SnO, sheet, +0.5% uniaxial strain along a shortest lattice vector | PBEsol | ionization potential: 5.52 eV
Nb3 S4 Se4 W1, 2D sheet, +3% uniaxial strain in its plane, at right angles to a shortest lattice vector | LDA | calculated bandgap: 0.00 eV
gallium phosphide (GaP) (R-3m), -2.4% biaxial strain in the (10-10) plane, other dimensions held | PBE (remark: doubtful) | mean electronic dielectric constant ε∞: 12.17 | static refractive index n(0) averaged over directions: 3.489 [lab value: unstrained GaP (F-43m): electronic permittivity = 9.1 (300 K), refractive index = 3.2 (optical region)]
Co1 Ge2 Pd3 Si2 (Pm) | PBEsol | density ρ: 8.393 g/cc | average nearest-neighbor distance: 2.391 Å | a-axis length: 5.612 Å | lattice parameter b: 3.360 Å | cell parameter along the c axis: 6.082 Å | ∠(a, c) of the conventional cell: 90.52 degrees
wurtzite ZnO (P63mc) | LDA | isotropic shear modulus μ (Hill approximation): 41.06 GPa | modulus of elasticity (Hill average): 113.6 GPa | C11: 219.3 GPa | C12: 140.1 GPa | C13: 126.3 GPa [lab value: shear modulus = 45 GPa (hexagonal, polycrystal, 293 K), Young's modulus = 119 GPa (ceramic, 298 K, 0.5% porosity), C11 = 209.7 GPa (single crystal), C12 = 117.7 GPa (300 K), C13 = 105.1 GPa (single crystal)]
Ta7NbC8 (C2/m), -1% biaxial strain in the (001) plane | r2SCAN+D3(BJ) | density of states within about 0.4 eV of the Fermi energy: 0.302 states/eV per atom
Ca1 Hf2 O6 Sr1 (I-42m) | PBE (remark: doubtful) | orientationally averaged effective hole mass (harmonic average): 0.918 m_0
Hf1 O8 Si2 Sn1 (I-4m2) | LAK | formation energy per atom: -2.98 eV per atom
Hg4 S2 Se3 Zn1 (Imm2) | PET-OMat-S+D3(BJ) (machine-learned potential) (remark: without LO-TO splitting) | highest optical phonon frequency at Γ: 293 1/cm
Cl2 Cs2 F4 Si1 (I4/mmm), +0.5% biaxial strain in the (110) plane | PBEsol | calculated direct band gap: 5.424 eV
Mo1 Pt1 Te4 (P-6m2), +2% biaxial strain in the (0001) plane | rev-vdW-DF2 | perpendicular strain ε⊥ along the (0001) normal: -1.953 %
MoSSe (P-6m2), at 3 GPa | PBE+D3(BJ) | V/N: 17.6 Å3/atom
HgAl2Te4 (I-4) | r2SCAN | V/N: 33.0 Å3/atom
B2 YIr | PET-OMAD-S (machine-learned potential) | V/N: 19.4 Å3/atom [lab value: volume = 19.65 Å³/atom (diffraction)]
rhombohedral BTO (R3m), +3% uniaxial strain along [0001], other dimensions held | PBEsol | calculated direct band gap: 2.893 eV [lab value: unstrained BaTiO3 (tetragonal, P4mm): smallest direct gap = 3.13 eV (single crystal, 298 K, from k^2 extrapolation, optical absorption edge)]
Ti3Si (P42/n) | PBEsol | density of states within about 0.4 eV of the Fermi energy: 1.149 states/eV per atom
Hf2 Mo1 N4 Ti1 (R3m), +0.75% biaxial strain in the (11-20) plane | PBE | cell parameter along the c axis: 30.66 Å | density ρ: 10.63 g/cc | average nearest-neighbor distance: 2.194 Å | shortest bond length from Mo to its first coordination sphere: 2.198 Å | longest Mo bond length in the first coordination shell: 2.239 Å | perpendicular strain ε⊥ along the (11-20) normal: -0.646 %
Ge3 Sn1 (P-3m1), +0.8% biaxial strain in the (0001) plane | GFN1-xTB (tight binding) | ΔE vs. the undeformed cell: 0.958 meV atom⁻¹ | direction-averaged in-plane stress σip (positive for tension): 0.760 GPa
As1 In2 P1 (Pmn21) | LDA | V/N: 25.8 Å3/atom
Cr2 Fe2 Ni1 O8 (Cmce) | r2SCAN | maximum local spin moment: 4.030 Bohr magnetons
S1 Se1 Zn2 (P3m1), -1.6% biaxial strain in the (0001) plane | PBEsol | calculated bandgap: 1.40 eV
tetragonal sodium niobate (P4/mbm) | PBEsol | calculated direct band gap: 1.971 eV [lab value: NaNbO3 (Pbcm): smallest direct gap = 4.45 eV (295 K, spectroscopic ellipsometry)]
hcp cobalt (P63/mmc), +1.6% biaxial strain in the (0001) plane | WC | density of states within about 0.2 eV of the Fermi energy: 0.824 states/eV per atom | near-EF spin polarization: -62.64 % | maximum local spin moment: 1.612 Bohr magnetons [lab value: unstrained Co (P63/mmc): ordered moment = 1.72 μB (for Co, 0 K, neutron diffraction)]
Li1 O6 Sr3 Ta1 (R-3c) | SevenNet-l3i5 (machine-learned potential) | V/N: 14.5 Å3/atom